DFT results

Experimentally, RuB2 (Pmmn) has a volume of 8.97 Å³/atom (diffraction). Calculations on RuB2 in R-3m with a learned potential, on a structure that the potential relaxed and DFT didn't yield an equilibrium volume V0 from ML force field relaxation only (no DFT relaxation) of 8.84 Å^3/atom, a MLFF formation energy E_form of the MLFF-optimised structure without DFT re-optimisation of -0.198 eV per atom and a ML-potential decomposition energy (negative if stable, structure relaxed by the potential and not by DFT) of 73 meV per atom.

With r²SCAN, we obtain for a (100)-oriented Gd2W3O12 surface in Pbcn a ΔE_ads(H2O) at a metal/metalloid cation site of -1.01 eV, a ΔE_ads(CO) at a metal/metalloid cation site of -0.41 eV and a relative energy of adsorption ΔEad(CO) − ΔEad(H2O) at a surface metal or metalloid ion of 0.59 eV.

With r2SCAN+rVV10, we obtain for a (100)-oriented GeNb2Se4 surface in P2_1/c an ionization potential (IP) of 4.84 eV.

Calculations on Cu3Re2O9 in P2_1/m with r²SCAN yield a mean atomic volume of 14.5 Å^3/atom.

With r2SCAN+rVV10, we obtain for Ba2SrBeO4 in P-3c1 a G of 38 GPa and a Young's modulus of elasticity of 98 GPa.

Calculations on Ti2Fe3Sb in P-3m1 with GGA-PBEsol yield a largest site-resolved magnetic moment of 0.62 μ_B, a μ0M of 0.15 T, an unsigned degree of spin polarisation at EF of 100 % and an energy gain of the FM state over the most stable alternative spin configuration of 7 meV per magnetic atom.

Calculations on Ni3Ir4Zn in P-6m2 with r²SCAN yield a net magnetic moment μ of 0.57 μ_B/atom.

Calculations on the (010) surface of Sc2Cr3O12 in Fmm2 with HSE06, as a correction to r2SCAN+rVV10 yield a HSE06 ionization potential of 9.76 eV and a HSE06 electron affinity of the most stable surface of 6.87 eV.

Calculations on a (01-12)-oriented Ti8Al4CN3 surface in P-3m1 with r²SCAN yield a work function Φ of 3.84 eV.

Calculations on Mg15BeSi16As24P8 in P1 with r2SCANh yield a net magnetic moment μ of 0.00 μ_B/atom.

Calculations on Y2C electride with r2SCAN+D4, with faces that a learned potential relaxed and DFT didn't yield a formation energy of a 5 nm nanoparticle from MLIP-relaxed slabs (no DFT relaxation) of -0.200 eV per atom.

With r²SCAN, we obtain for a (111)-oriented NiPtSi2 surface in Pmc2_1 (treated as non-magnetic) a surface energy σ of 1.60 J/m^2.